Simulation summary

TaPO₅ (C2/c), (100) plane strained biaxially by -2.4% by CHGNet 0.3.0 (machine-learned potential) -> energy relative to the unstrained structure 7.889 meV/atom, ⟨σ∥⟩ (tension positive) -3.905 GPa
ordered Si₀.₅Ge₀.₅ (Imm2) by GFN1-xTB (tight binding) -> computed band gap Eg 0.28 eV; vs experiment: Si0.5Ge0.5 (alloy, amorphous): optical gap = 1.45 eV (film, hydrogenated a-Si,Ge:H, about 50 at.% Ge, glow discharge, Tauc plot)
InGa₃Se₃S (P3m1) by PBE+D4 -> mh* (harmonic average over directions) 0.206 m₀
PbSiGe₂ (P-4m2) by DFT (LDA) -> lowest q = 0 optical phonon frequency ν_opt (minus sign if imaginary) 60.47 1/cm
CdBiS₂Cl (Pnma), (100) plane strained biaxially by -3% by HSE06@PBE -> computed minimum vertical band gap 3.042 eV
ordered Sn₀.₅Ge₀.₅ (C2/m), (001) plane strained biaxially by +0.75% by DFT-PBEsol (remark: without LO-TO splitting) -> highest-frequency Γ mode without LO–TO splitting 161 1/cm
beta-quartz SiO₂ by DFT (LDA) (remark: doubtful: it includes the strain energy of another functional's geometry) -> relative energy E_rel (reference: P6322 structure) -3.43 meV/atom
AlYO₃ (P3m1) by DFT (LDA) -> lowest q = 0 optical phonon frequency ν_opt (minus sign if imaginary) 147.1 1/cm
In₃B₅N₈ (Pmm2) by PBE0@PBE -> computed minimum vertical band gap 2.225 eV
InGa₃Al₂P₆ (R3), uniaxial [1-100] strain of +1% by DFT-PBEsol -> mean atomic volume 21.1 Å³/atom
HfNbSi₂O₈ (P2) by SevenNet-l3i5 (machine-learned potential) -> formation energy per atom -2.67 eV atom⁻¹
ordered Nb₀.₅Ta₀.₅C (P4/mmm), fixed VTaC₂ cell by DFT (LDA) -> near-Fermi-level density of states (DOS, window half-width ≈ 0.2 eV) 0.296 states/eV per atom, mean Fermi velocity ⟨vF⟩ 9.272 10⁵ m/s
Al (Ia-3d) by SevenNet-l3i5 (machine-learned potential) -> mean atomic volume 24.2 Å³/atom; vs experiment: Al (Fm-3m): volume = 16.41 Å³/atom (diffraction)
Mg₅Zn₂O₇ (C2/m), (100) plane strained biaxially by +1.5% by DFT-PBEsol -> conduction-band effective mass 0.28 m₀
Ba₂ZrSnO₆ (P4/mmm), uniaxial [110] strain of -2% by DFT-PBEsol -> energy relative to the unstrained structure 5.131 meV/atom, uniaxial stress σ (positive in tension) -5.770 GPa
CoZnO2 (P-6m2) by DFT (LDA) -> mean atomic volume 10.7 Å³/atom
ZrSiO₄ (F-43m), (110) plane strained biaxially by -1.5% by B3LYP -> computed band gap Eg 6.64 eV; vs experiment: unstrained ZrSiO4 (body-centred tetragonal, I41/amd): band gap = 6.5 eV (approximate experimental value)
Ca₂FeO₃Cl, 2D slab, both in-plane lattice constants changed by +2% by DFT-PBE -> largest local spin magnetic moment μ_spin 3.517 Bohr magnetons, average in-plane stress (tensile positive) 5.033 N/m
orthorhombic SnSe (Pnma), uniaxial [010] strain of +1.5% by rev-vdW-DF2 -> mean atomic volume 27.5 Å³/atom; vs experiment: unstrained SnSe (Fm-3m): volume = 27.27 Å³/atom (diffraction)
Ti₂Nb₂CN₃ (Pmmm) by DFT-PBEsol -> near-Fermi-level density of states (DOS, window half-width ≈ 0.2 eV) 0.399 states/eV per atom
HfSnS₄ (Cmmm) by DFT-PBEsol -> d_max from S to its first coordination shell 2.634 Å
CuMnSb (I-4m2), uniaxial [110] strain of +2% by DFT-PBEsol -> near-Fermi-level density of states (DOS, window half-width ≈ 0.4 eV) 0.400 states/eV per atom, largest local spin magnetic moment μ_spin 3.834 Bohr magnetons, energy relative to the unstrained structure 1.205 meV/atom, uniaxial stress σ (positive in tension) 1.086 GPa; vs experiment: unstrained CuMnSb (cubic, F-43m): ordered moment = 3.9 μB (for Mn, 4.2 K)
BaPbO₂S (P4/mmm), under 3 GPa by DFT-PBE -> mean atomic volume 19.7 Å³/atom
PrMnCo (Ima2), +2.4% (001) biaxial strain, out-of-plane dimension fixed by DFT-PBE (remark: doubtful: the run may have ended in a false, metastable or unconverged electronic or spin state) -> magnetization M 0.25 μB/atom
MoReTe₄ (P-6m2) by vdW-DF-cx (remark: doubtful: it includes the strain energy of another functional's geometry) -> formation energy per atom 0.09 eV atom⁻¹
cubic SrNbO₃, (001) plane strained biaxially by +1% by DFT (LDA) -> near-Fermi-level density of states (DOS, window half-width ≈ 0.2 eV) 0.252 states/eV per atom
ordered Sn₀.₂₅Si₀.₇₅O₂ (Pmmm) by DFT-PBEsol -> cell length a 2.816 Å, length of lattice vector b 6.159 Å, cell parameter along the c axis 6.214 Å, density 5.099 g cm⁻³, ⟨dNN⟩ 1.806 Å
RbPtCrF₇ (Cmcm) by DFT-r2SCAN -> largest local spin magnetic moment μ_spin 2.940 Bohr magnetons
MoCrTe₄ (P-6m2), sheared by +2.25% between the [11-20] and [1-100] axes by vdW-DF-cx -> near-Fermi-level density of states (DOS, window half-width ≈ 0.2 eV) 0.378 states/eV per atom, spin polarization near the Fermi level 77.74 %, largest local spin magnetic moment μ_spin 2.382 Bohr magnetons
SrPbIr2O6 (Pmn21) by DFT-PBE -> mean atomic volume 12.7 Å³/atom
cubic BaTiO3 (Pm-3m), -0.75% biaxial strain in the (110) plane by PET-OMat-S (machine-learned potential) -> energy relative to the unstrained structure 1.606 meV/atom, ⟨σ∥⟩ (tension positive) -2.659 GPa
MoSe₂, 2D slab, both in-plane lattice constants changed by +1.5% by PET-OMat-S+D3(BJ) (machine-learned potential) -> energy relative to the unstrained structure 5.705 meV/atom, average in-plane stress (tensile positive) 1.904 N/m